La3O4At (No. 123), Y_La center (4-fold site), 1 in 12 by r²SCAN => a-axis lattice constant 4.145 Å, c 9.890 Å, doped-site bond distance d_avg, averaged over the 4 nearest neighbours 2.191 Å, lattice volume change on a per-atom basis -0.990 %
orthorhombic CaF2 by TASK => theoretical largest E_g near the Fermi energy 10.16 eV, theoretical E_LUMO − E_HOMO 10.16 eV [experiment: CaF2 (Fm-3m): optical gap 11.2 eV (VUV reflectance)]
IrNi2 intermetallic (No. 139), (0 0 1) slab, 20.6 Å film by HSE12 => theoretical band gap 0.0 eV
scandium zirconium tin carbide ScZrSnC (No. 187) by r²SCAN => a-axis lattice constant 3.373 Å, c 14.72 Å
Mg3Y3RhPd2 (P-62m), (10-10) surface, 19.0 Å film by GGA-PBEsol => density of states within about 0.2 eV of the Fermi energy 0.726 states/eV per atom
ZrTiCu intermetallic (No. 107) by r2SCAN-L => density of states within about 0.2 eV of the Fermi energy 0.637 states/eV per atom, ⟨v_F⟩ 3.222 10⁵ m/s
Sr2Pd4Sn3As (P-4m2), neutral Sn-on-Pd antisite (site 1 of 3), 30-atom cell by r²SCAN => density of states within about 0.4 eV of the Fermi energy 0.453 states/eV per atom
niobium molybdenum nitride NbMoN2 (No. 51) by PBEsol+DMFT => largest long-lived d-shell local moment in the paramagnetic state 0.109 μ_B, maximum instantaneous local moment of a d shell 1.654 μ_B
Ag5Sn intermetallic (No. 155) by r²SCAN => E_form 0.0 eV per atom
In5P3As2 (C2), (100) surface, 4.7 Å film by optB88-vdW (remark: doubtful: it includes the strain energy of another functional's geometry) => surface energy 0.9 J/m2
TiMnFeAl intermetallic (No. 216), Pb_Al center, 1 in 8 by r²SCAN (remark: doubtful) => density of states within about 0.4 eV of the Fermi energy 0.566 states/eV per atom, spin polarisation in the vicinity of the Fermi level -13.31 %, total spin moment per cell 33.8 μ_B, largest local spin magnetic moment μ_spin 3.422 μ_B
W7Mo5 (Cmmm), neutral W-on-Mo antisite (site 2 of 3), 24-atom cell by r2SCAN+SOC => density of states within about 0.4 eV of the Fermi energy 0.485 states/eV per atom
francium scandium indium chloride Fr2ScInCl6 (No. 225), neutral Fr_i center, 30-atom cell by DD-r2SCANH => theoretical largest E_g near the Fermi energy 3.135 eV, theoretical E_LUMO − E_HOMO 0.000 eV
calcium ruthenium cobalt silicide CaRuCoSi2 (No. 119), (1 0 0) slab, 12.0 Å film by HSE => density of states within about 0.2 eV of the Fermi energy 0.376 states/eV per atom
Sc4BiSe3 (Fmmm) by PET-OMat-S (machine-learned potential) => cell volume per atom 22 Å3/atom
SrMgNiGa intermetallic (No. 160), neutral Ga_Ni center, 32-atom cell by HSE => density of states within about 0.4 eV of the Fermi energy 0.473 states/eV per atom
ordered FeSi1.25Ge0.75 (No. 5) by r²SCAN => harmonic mean of the directional hole effective masses 0.266 m_e, Hill shear modulus 76.41 GPa, E_Hill 193.9 GPa, formation energy referenced to the P42/mnm phases of FeGe2 and FeSi2 16.32 meV/atom, VRH Poisson's ratio 0.269, longitudinal wave velocity of the polycrystalline aggregate 6.763 km s⁻¹
LiZrRhSn (F-43m), neutral Rh vacancy, 32-atom cell, from the pure elements by r²SCAN => E_form 3.8 eV
manganese iron silicide MnFeSi2 (No. 4), (1 0 0) slab, 4.4 Å film by GGA-PBEsol => work function 4.4 eV
ScRhAu2 (I-4m2), (100) surface, 4.0 Å film by r²SCAN => surface energy 1.5 J/m2
Sc5MnCu4 intermetallic (No. 123), (1 0 1) slab, 12.5 Å film by r²SCAN => density of states within about 0.2 eV of the Fermi energy 0.786 states/eV per atom, spin polarisation in the vicinity of the Fermi level -11.44 %, largest local spin magnetic moment μ_spin 3.985 μ_B
chalcopyrite AgInSe2 (I-42d), Pt substituting for In, 1 in 8 by DFT-LDA => theoretical E_LUMO − E_HOMO 0.000 eV
V7Al intermetallic (No. 65), neutral v_Al center, 32-atom cell, Al-rich by DFT-LDA (remark: doubtful: it includes the strain energy of another functional's geometry) => E_form 3.7 eV
calcium indium nitride CaInN (No. 129) by mBEEF => density of states within about 0.4 eV of the Fermi energy 0.141 states/eV per atom
lithium titanium nitride Li2TiN2 (No. 164), (11-20) slab, 4.6 Å film by HSE => surface energy 2.1 J/m2
Mg2NbPd3 intermetallic (No. 123), (1 0 1) slab, 5.6 Å film by r²SCAN => work function 3.8 eV
tantalum cobalt phosphide Ta4CoP (No. 124), C_P center, 1 in 4 by BEEF-vdW => density of states within about 0.4 eV of the Fermi energy 0.795 states/eV per atom
Ca3SiO (No. 74) by revPBE0 => theoretical largest E_g near the Fermi energy 1.120 eV, theoretical E_LUMO − E_HOMO 1.120 eV [experiment: band gap 0.87 eV (powder, diffuse reflectance)]
PuRu intermetallic (No. 221) by PBEsol+SOC (remark: doubtful) => density of states within about 0.2 eV of the Fermi energy 2.433 states/eV per atom, largest local spin magnetic moment μ_spin 4.241 μ_B, largest single-atom μ_orb (magnitude) 1.846 μ_B
SrVSbO6 (No. 8) by HSE (remark: doubtful: it includes the strain energy of another functional's geometry) => formation energy referenced to the C2/m phases of SrV2O6 and SrSb2O6 34.31 meV/atom
barium zirconium chromium oxide Ba3ZrCr2O9 (No. 164), neutral V_Cr center, 30-atom cell by r²SCAN => average outward relaxation of the first-neighbor shell around the defect 0.232 Å, maximum change in position of a host atom 0.322 Å
Pb4SSeTe2 (No. 6) by HSE => theoretical largest E_g near the Fermi energy 0.677 eV, theoretical E_LUMO − E_HOMO 0.677 eV